SrMg2In2 in I4/mmm by BEEF-vdW -> volume 29.7 Å³/atom
BiNaSSe in R3m by PET-MAD-S 1.6 (machine-learned potential) -> volume 25.5 Å³/atom
PtAu in Pmmn by HSE12s -> volume 16.3 Å³/atom
In2Ti6N in P-3m1 by r2SCAN -> formation energy -0.66 eV/atom
MoO3 in P-421m by SG4 -> volume 14.0 Å³/atom [observed: MoO3 (Pnma): volume 12.68 Å³/atom (diffraction)]
Lu2N in P-3m1 by PBEsol -> formation energy -1.18 eV/atom
AlRuMo2 in P4mm, on the lattice of Mo2RuCu by HSE06 -> density of states within about 0.2 eV of the Fermi level 0.517 states/eV per atom, mean Fermi velocity 4.237 10⁵ m/s
Ir4P4Te3S in R3, -3% biaxial strain in the (0001) plane by r2SCAN -> lowest optical phonon at the zone centre (negative if imaginary) 118.5 cm⁻¹
Ga3AlPt4Ge4 in P-43m by r2SCAN -> density of states within about 0.4 eV of the Fermi level 0.334 states/eV per atom, highest zone-centre vibration of the computed cell 270.8 cm⁻¹, energy of mixing from PtGaGe and PtAlGe in the F-43m structure -1.070 meV/atom
SrLiP in P63/mmc, on the lattice of LiSrAs by mBJ -> median energy of the optical transitions 4.507 eV
Mg2OS in Pmmn, +0.8% biaxial strain in the (001) plane by r2SCAN -> energy relative to the unstrained cell 1.091 meV/atom, mean in-plane stress, positive in tension 1.697 GPa
Sn2CSi in R3m by r2SCAN -> formation energy 0.61 eV/atom